MnSe in P6$_3$/mmc, no. 194 by r2SCAN (remark: not the ground state; doubtful: it relaxed to a cell whose proportions differ from the given one's by over 8%) -> volume 20.7 Å³ per atom; vs measured: MnSe (P63mc): volume 24.70 Å³/atom (diffraction)
Sr$_2$Zn$_4$Ga$_3$Sn in P$\bar{4}$m2, no. 115, at 6 GPa by PET-MAD-S 1.6 (machine-learned potential) -> volume 19.2 Å³ per atom
FeCo$_2$S$_4$ in C2/m, no. 12 by PBEsol -> volume 13.0 Å³ per atom
TiMoCo$_6$ in Fm$\bar{3}$m, no. 225 by LDA -> volume 10.8 Å³ per atom
PtB2SiO6 in R-3 by GAM -> volume 9.4 Å³ per atom
NbRh2Co in P4/mmm by r2SCAN -> volume 13.6 Å³ per atom
Ti$_6$CrSb$_2$ in Amm2, no. 38, under uniaxial strain of -1% in the [001] direction by PBEsol -> volume 17.1 Å³ per atom
TaV$_3$Ni$_4$ in Pmm2, no. 25 by PET-OMat-S (machine-learned potential) -> volume 12.7 Å³ per atom
RbY$_2$TlSe$_4$ in P$\bar{6}$m2, no. 187 by MACE-MPA-0 (machine-learned potential) -> volume 30.8 Å³ per atom
Nb2Co4AlGa in P4/mmm, P4/mmm order with 67% unlike pairs by PBEsol -> volume 12.7 Å³ per atom
InBi$_2$ in P6/mmm, no. 191, under uniaxial strain of +1.6% in the [1$\bar{1}$00] direction by PBEsol -> volume 29.9 Å³ per atom
HfZrTa4Mo2C6 in Pm by r2SCAN -> volume 12.4 Å³ per atom